Cd2Hg2SSe2Te (space group Amm2) / r2SCAN / density: 6.557 g/cm³ / mean distance to the nearest neighbour: 2.639 Å / lattice constant a: 4.394 Å / lattice constant b: 8.804 Å / lattice constant c: 12.35 Å / mean distance from the Hg site to its 4 nearest neighbours: 2.702 Å
zinc indium aluminum oxide (Zn2In3AlO8) (space group R-3m) / r2SCAN / density: 6.257 g/cm³ / mean distance to the nearest neighbour: 2.005 Å / lattice constant a: 6.210 Å / lattice constant c: 15.02 Å / mean distance from the In site to its 6 nearest neighbours: 2.163 Å
wurtzite MgTe (space group P63mc) / PBEsol / density: 3.774 g/cm³ / mean distance to the nearest neighbour: 2.788 Å / lattice constant a: 4.562 Å / lattice constant c: 7.414 Å / mean distance from the Mg site to its 4 nearest neighbours: 2.789 Å [experimental value: density 3.86 g/cm³ (wurtzite, calculated (X-ray) density), a = 4.54, c = 7.395 Å]
intermetallic Ru13Ir3 (space group P4/mmm) / r2SCAN / density: 13.73 g/cm³ / mean distance to the nearest neighbour: 2.660 Å / lattice constant a: 6.488 Å / lattice constant c: 5.431 Å / mean distance from the Ru site to its first shell of neighbours: 2.792 Å
scandium indium lead iodide (ScInPbI6) (space group P312) / PBEsol / density: 4.994 g/cm³ / mean distance to the nearest neighbour: 2.966 Å / lattice constant a: 7.793 Å / lattice constant c: 7.134 Å / mean distance from the I site to its 3 nearest neighbours: 3.144 Å
Mg4Be3S6Se (space group R3m) / HSE06 / density: 2.429 g/cm³ / mean distance to the nearest neighbour: 2.257 Å / lattice constant a: 3.760 Å / lattice constant c: 66.27 Å / mean distance from the Be site to its 4 nearest neighbours: 2.225 Å
intermetallic Mn2Nb2Cr3Ru (space group Pmmm) / PBEsol (remark: doubtful) / density: 8.644 g/cm³ / mean distance to the nearest neighbour: 2.553 Å / lattice constant a: 3.020 Å / lattice constant b: 4.193 Å / lattice constant c: 8.384 Å / mean distance from the Nb site to its 14 nearest neighbours: 2.755 Å
lithium hafnium nitride (LiHf2N3) (space group P-3m1) / PBEsol / density: 9.845 g/cm³ / mean distance to the nearest neighbour: 2.177 Å / lattice constant a: 3.207 Å / lattice constant c: 7.686 Å / mean distance from the Li site to its 6 nearest neighbours: 2.349 Å
intermetallic Ru4CuNi (space group P3m1) / r2SCAN / density: 11.31 g/cm³ / mean distance to the nearest neighbour: 2.573 Å / lattice constant a: 2.665 Å / lattice constant c: 12.57 Å / mean distance from the Cu site to its 12 nearest neighbours: 2.655 Å
EuPtAl2 (space group Cmcm) / PBEsol / density: 8.322 g/cm³ / mean distance to the nearest neighbour: 2.643 Å / lattice constant a: 4.201 Å / lattice constant b: 10.62 Å / lattice constant c: 7.174 Å / mean distance from the Eu site to its 15 nearest neighbours: 3.339 Å
intermetallic Al3HfRh8 (space group P3m1) / r2SCAN / density: 9.810 g/cm³ / mean distance to the nearest neighbour: 2.626 Å / lattice constant a: 5.093 Å / lattice constant c: 8.157 Å / mean distance from the Al site to its 16 nearest neighbours: 2.992 Å
Sr2Si3O8 (space group C2/m) / r2SCAN / density: 4.363 g/cm³ / mean distance to the nearest neighbour: 1.853 Å / lattice constant a: 11.67 Å / lattice constant b: 5.686 Å / lattice constant c: 4.711 Å / β of the conventional cell: 109.4 °
lutetium tin telluride (Lu4SnTe4) (space group C2/m) / r2SCAN / density: 7.839 g/cm³ / mean distance to the nearest neighbour: 3.016 Å / lattice constant a: 14.35 Å / lattice constant b: 4.295 Å / lattice constant c: 10.56 Å / β of the conventional cell: 120.1 °
Pb7Se6Te (space group C2/m) / r2SCAN / density: 8.056 g/cm³ / mean distance to the nearest neighbour: 3.091 Å / lattice constant a: 19.20 Å / lattice constant b: 4.405 Å / lattice constant c: 10.78 Å / β of the conventional cell: 112.0 °
hcp Au (space group P63/mmc) / PBEsol / density: 19.22 g/cm³ / mean distance to the nearest neighbour: 2.860 Å / lattice constant a: 2.860 Å / lattice constant c: 4.805 Å / mean distance from the Au site to its 12 nearest neighbours: 2.888 Å [experimental value: a = 2.9, c = 4.88 Å (diffraction); Au (Fm-3m): density 19.32 g/cm³ (cast)]
cadmium zinc mercury sulfide (CdZn2HgS4) (space group I-4) / HSE06 / density: 5.243 g/cm³ / mean distance to the nearest neighbour: 2.405 Å / lattice constant a: 5.685 Å / lattice constant c: 11.21 Å / mean distance from the S site to its 4 nearest neighbours: 2.454 Å
fcc Ir (space group Fm-3m), +1.5% biaxial strain in the (110) plane / r2SCAN / density: 21.85 g/cm³ / mean distance to the nearest neighbour: 2.702 Å / shortest distance from Ir to its first shell of neighbours: 2.702 Å / longest distance from Ir to its first shell of neighbours: 2.765 Å / strain normal to the (110) plane: -0.808 % [experimental value: unstrained Ir (Fm-3m): density 22420 kg/m³ (at STP)]
intermetallic Y12TlSn3 (space group P4/mmm) / r2SCAN / density: 5.961 g/cm³ / mean distance to the nearest neighbour: 3.410 Å / lattice constant a: 4.842 Å / lattice constant c: 19.34 Å / mean distance from the Tl site to its 12 nearest neighbours: 3.438 Å
lanthanum silver telluride (LaAg5Te4) (space group C2/m) / r2SCAN / density: 6.898 g/cm³ / mean distance to the nearest neighbour: 2.838 Å / lattice constant a: 9.191 Å / lattice constant b: 14.75 Å / lattice constant c: 4.669 Å / β of the conventional cell: 115.3 °
lanthanum scandium indium oxide (La4Sc3InO12) (space group P-1) / r2SCAN / density: 6.106 g/cm³ / mean distance to the nearest neighbour: 2.163 Å / lattice constant a: 5.695 Å / lattice constant b: 5.845 Å / lattice constant c: 8.147 Å / mean distance from the Sc site to its 6 nearest neighbours: 2.115 Å
barium palladium selenide (BaPdSe3) (space group P63/mmc) / r2SCAN / density: 6.081 g/cm³ / mean distance to the nearest neighbour: 2.717 Å / lattice constant a: 6.926 Å / lattice constant c: 6.319 Å / mean distance from the Se site to its 2 nearest neighbours: 2.531 Å
C7H6N4Te3 (space group P-1) / HSE06+D3 / density: 2.903 g/cm³ / mean distance to the nearest neighbour: 1.361 Å / lattice constant a: 8.370 Å / lattice constant b: 8.361 Å / lattice constant c: 9.365 Å / mean distance from the Te site to its first shell of neighbours: 2.410 Å
intermetallic PtCu6 (space group Fmmm) / r2SCAN / density: 11.07 g/cm³ / mean distance to the nearest neighbour: 2.462 Å / lattice constant a: 2.709 Å / lattice constant b: 4.346 Å / lattice constant c: 29.38 Å / mean distance from the Pt site to its 14 nearest neighbours: 2.759 Å
TeSe2 (space group P41212) / HSE06 / density: 4.994 g/cm³ / mean distance to the nearest neighbour: 2.552 Å / lattice constant a: 6.388 Å / lattice constant c: 9.305 Å / mean distance from the Se site to its 2 nearest neighbours: 2.666 Å